Computed values

SnSi7 in P-43m, +0.5% biaxial strain in the (001) plane
functional: GW (G₀W₀@PBE)
theoretical band gap Eg: 0.60 eV

Sn3Si in #115, (100) plane strained biaxially by -1.5%
functional: PBE0
theoretical band gap Eg: 0.55 eV

HfTiPtSe6 in #156
functional: GGA-PBE
theoretical band gap Eg: 0.00 eV

AgCrP2Se6, two-dimensional (2D) nanosheet, in-plane uniaxial ε = +2.4%, ⊥ shortest lattice translation
functional: GGA-PBEsol
theoretical band gap Eg: 0.87 eV

delafossite CuRhO2 in R-3m, -0.8% uniaxial strain along [1-100]
functional: GLLB-SC
theoretical band gap Eg: 1.65 eV
experimental value: unstrained CuRhO2 (3-layer polytype, R-3m): band gap = 1.9 eV (powder, absorption edge in diffuse reflectance)

NbWMo2 in #6, (001) plane strained biaxially by -3%
functional: GGA-PBEsol
theoretical band gap Eg: 0.00 eV

HgI2, sheet
functional: GGA-PBE
theoretical band gap Eg: 1.80 eV

2H-SiC in #186, (0001) plane strained biaxially by +1%
functional: GFN1-xTB (tight binding)
theoretical band gap Eg: 2.79 eV
experimental value: unstrained SiC (2H, P63mc): band gap = 3.2 eV

ZnSiAsSb in #160, +1% (0001) biaxial strain, out-of-plane dimension fixed
functional: GGA-PBE
theoretical band gap Eg: 0.00 eV

Ac2ZnGe in #225
functional: LAK
theoretical band gap Eg: 0.00 eV

MgZnO2 in #160, +1.6% (0001) biaxial strain, out-of-plane dimension fixed
functional: DFT-LDA
theoretical band gap Eg: 1.57 eV
experimental value: MgZnO2 (alloy, P63mc): band gap = 4.5 eV (film)

Si3C2 in #44
functional: GFN1-xTB (tight binding)
theoretical band gap Eg: 0.00 eV